Computed values

When Hf3PdPt2ZnIn2 in Amm2 is calculated with r²SCAN, the calculated band gap is 0.00 eV.
We ran HSE on PuBi2YO8 in C2/m and found that its calculated band gap is 2.02 eV.
We ran HSE on PtHgAsO6 in P-31c and found that its calculated band gap is 0.00 eV.
When Si3C in P-4m2 is calculated with HSE, the calculated band gap is 0.00 eV.
We ran HSE on CrSiTe3 in R-3 and found that its calculated band gap is 0.92 eV. In experiments on CrSiTe3 (R-3), the band gap is 0.4 eV (layered rhombohedral R-3, single crystal, 300 K, UV-visible absorption).
We ran HSE on GdInF6 in Fm-3m and found that its calculated band gap is 7.95 eV.
When KCsTe in P4/nmm is calculated with HSE, the calculated band gap is 2.85 eV.
When AgPO3 in Pnma is calculated with HSE, the calculated band gap is 3.63 eV.
When ScRa2O3F in I4mm is calculated with HSE, the calculated band gap is 4.90 eV.
We ran r²SCAN on BiGaRh2S6 in P21/m and found that its calculated band gap is 0.86 eV.
We ran HSE on C3H4N3ORbS3 in P-1 and found that its calculated band gap is 3.12 eV.
When NiHgMgF6 in P-31c is calculated with r²SCAN+U, the calculated band gap is 2.90 eV.
When C16H20Cl2NiO10 in P-1 is calculated with HSE, the calculated band gap is 4.35 eV.
We ran r²SCAN on Li2Al2SeS3 in C2 and found that its calculated band gap is 3.84 eV.
When SrCaHfSnO6 in F-43m is calculated with HSE, the calculated band gap is 5.51 eV.
When BiCaO3 in R-3 is calculated with HSE, the calculated band gap is 0.00 eV.
We ran r²SCAN on Zr3Ca5F22 in P21212 and found that its calculated band gap is 6.22 eV.
When CrAl7Bi4O18 in P2 is calculated with r²SCAN+U, the calculated band gap is 2.54 eV.
We ran HSE on ThTl2As2O6 in C2/m and found that its calculated band gap is 3.45 eV.
We ran HSE on CoNiAgF6 in C2/c and found that its calculated band gap is 1.75 eV.
When GdHSe in P-6m2 is calculated with r²SCAN, the calculated band gap is 1.96 eV.
When K2Cu2PuSe4 in C2/m is calculated with r²SCAN+rVV10, the calculated band gap is 0.20 eV.
We ran HSE on InNi3Cs2F12 in R-3m and found that its calculated band gap is 0.00 eV.
We ran HSE on C18H12N2NiO4 in C2/m and found that its calculated band gap is 3.35 eV.